Within CHGNet 0.3.0 (machine-learned potential), rutile PdF2 in P42/mnm (remark: doubtful: it relaxed to a cell whose proportions differ from the given one's by over 8%) is found to have an average volume per atom of 14 Å3/atom. In the lab, it shows a volume of 13.87 Å³/atom (diffraction).

alpha-Li2O (+1.2% biaxial strain in the (001) plane) was studied in rigid-ion Morse (force field), where its average volume per atom equals 8 Å3/atom. Measurements on unstrained Li2O (Fm-3m) find a volume of 8.26 Å³/atom (diffraction).

orthorhombic InGa2As3 in Imm2 (+0.5% biaxial strain in the (010) plane) was studied in MACE-MPA-0 (machine-learned potential), where its average volume per atom equals 26 Å3/atom.

Within GGA-PBE, low cristobalite (SiO2) is found to have an average volume per atom of 15 Å3/atom. When it is measured, the volume is 14.35 Å³/atom (diffraction).